{"compound": "Zn2(OH)4·3H2O", "space_group": "C2", "method": "r²SCAN", "atomic volume [Å³/atom]": 8.0}
{"compound": "K2Cu2TiSe4", "space_group": "Cm", "method": "GGA-PBE", "atomic volume [Å³/atom]": 26.8}
{"compound": "orthorhombic BiCaK", "space_group": "Pnma", "method": "r²SCAN", "atomic volume [Å³/atom]": 37.9}
{"compound": "hexagonal SnSr2Na4As4", "space_group": "P63cm", "method": "r²SCAN+rVV10", "atomic volume [Å³/atom]": 27.9}
{"compound": "triclinic Mo3O3Cl11", "space_group": "P1", "method": "r²SCAN+U+rVV10", "atomic volume [Å³/atom]": 24.6}
{"compound": "tetragonal Al5PtCo2La", "space_group": "I4mm", "method": "r²SCAN", "atomic volume [Å³/atom]": 16.2}
{"compound": "tetragonal Fe2Ba4O7", "space_group": "P4/mmm", "method": "r²SCAN+U", "atomic volume [Å³/atom]": 16.6}
{"compound": "NaOH·2H2O", "space_group": "Pmn21", "method": "r²SCAN+rVV10", "atomic volume [Å³/atom]": 9.0}
{"compound": "tetragonal NiSi3P4", "space_group": "I-42m", "method": "r²SCAN", "atomic volume [Å³/atom]": 17.3, "experimental value": "volume 17.22 Å³/atom (diffraction)"}
{"compound": "orthorhombic Li2KF3", "space_group": "Immm", "method": "r²SCAN", "atomic volume [Å³/atom]": 11.4}
{"compound": "cubic InCa2Na", "space_group": "Fm-3m", "method": "r²SCAN", "atomic volume [Å³/atom]": 30.7}
{"compound": "rhombohedral Fe17Sc2", "space_group": "R-3m", "method": "r²SCAN", "atomic volume [Å³/atom]": 13.2}
{"compound": "hexagonal ZrBr2", "space_group": "P63/mmc", "method": "r²SCAN+rVV10", "atomic volume [Å³/atom]": 24.9}
{"compound": "tetragonal LaCsTe4", "space_group": "P4/nbm", "method": "r²SCAN+rVV10", "atomic volume [Å³/atom]": 39.1}
{"compound": "TlSc2AsS2", "space_group": "P-3m1", "method": "rev-vdW-DF2", "atomic volume [Å³/atom]": 22.1}
{"compound": "tetragonal InMn2SbTe", "space_group": "I4mm", "method": "r²SCAN", "atomic volume [Å³/atom]": 28.9}
{"compound": "aragonite-type BaCO3", "method": "GGA-PBE", "atomic volume [Å³/atom]": 15.8, "experimental value": "volume 15.22 Å³/atom (diffraction)"}
{"compound": "LiMgAu", "space_group": "Pnma", "method": "r²SCAN", "atomic volume [Å³/atom]": 17.1}
{"compound": "tetragonal WPb4RaO8", "space_group": "I-4", "method": "r²SCAN", "atomic volume [Å³/atom]": 20.7}
{"compound": "monoclinic Pb3P2O8", "space_group": "Cm", "method": "r²SCAN+rVV10", "atomic volume [Å³/atom]": 13.4, "experimental value": "Pb3P2O8 (C2/c): volume 13.90 Å³/atom (298 K, diffraction)"}
{"compound": "rhombohedral CdLiF3", "space_group": "R3c", "method": "r²SCAN", "atomic volume [Å³/atom]": 11.5}
{"compound": "Bi2Sn2Se2S3", "space_group": "P-3m1", "method": "r²SCAN+rVV10", "atomic volume [Å³/atom]": 26.4}
{"compound": "trigonal CrPdLiF6", "space_group": "P-31c", "method": "r²SCAN+U", "atomic volume [Å³/atom]": 11.4}
{"compound": "tetragonal RuBaNa2O5", "space_group": "I4/mcm", "method": "r²SCAN", "atomic volume [Å³/atom]": 15.6}
{"compound": "rhombohedral Sn2MgCaN4", "space_group": "R-3m", "method": "r²SCAN", "atomic volume [Å³/atom]": 12.1}
{"compound": "monoclinic Ga3Ag2Cl13", "space_group": "Cm", "method": "r²SCAN+rVV10", "atomic volume [Å³/atom]": 27.4}
{"compound": "cubic RaTe", "space_group": "Pm-3m", "method": "HSEsol", "atomic volume [Å³/atom]": 38.9}
{"compound": "Hg4Cd6S9", "space_group": "C2", "method": "r²SCAN", "atomic volume [Å³/atom]": 25.9}
{"compound": "orthorhombic OsF4", "space_group": "Fdd2", "method": "r²SCAN", "atomic volume [Å³/atom]": 13.2}
{"compound": "trigonal Hg2BaAs2", "space_group": "P-3m1", "method": "r²SCAN", "atomic volume [Å³/atom]": 28.0}
{"compound": "hexagonal Cu4KTe4", "space_group": "P-6m2", "method": "r²SCAN", "atomic volume [Å³/atom]": 26.0}
{"compound": "trigonal Ti2ScAgTe6", "space_group": "P-31m", "method": "r²SCAN+rVV10", "atomic volume [Å³/atom]": 27.1}